First-principles data

orthorhombic Ca$_2$PtAu [Amm2, orthorhombic] by HSE06 (remark: without LO-TO splitting) → highest zone-center phonon 205 cm-1
hexagonal ReCo$_3$ [P6$_3$/mmc, hexagonal] by WC (remark: doubtful) → density of states within about 0.2 eV of the Fermi level 1.191 states/eV per atom
triclinic C$_6$H$_{10}$INO$_2$ [P-1, triclinic], at 2 GPa by r2SCAN+D3(BJ) → lattice constant a 5.495 Å, lattice constant b 6.225 Å, lattice constant c 11.52 Å, density 2.400 g/cm³, mean distance to the nearest neighbour 1.181 Å, shortest distance from N to its first shell of neighbours 1.022 Å [experimental value: C6H10INO2 (P-1): a = 6.165, b = 6.762, c = 11.761 Å (single crystal, 293 K, single-crystal X-ray diffraction, on the paper's own axes)]
orthorhombic AgZn$_2$GaS$_4$ [Fmm2, orthorhombic] by HSE06 → calculated band gap 2.68 eV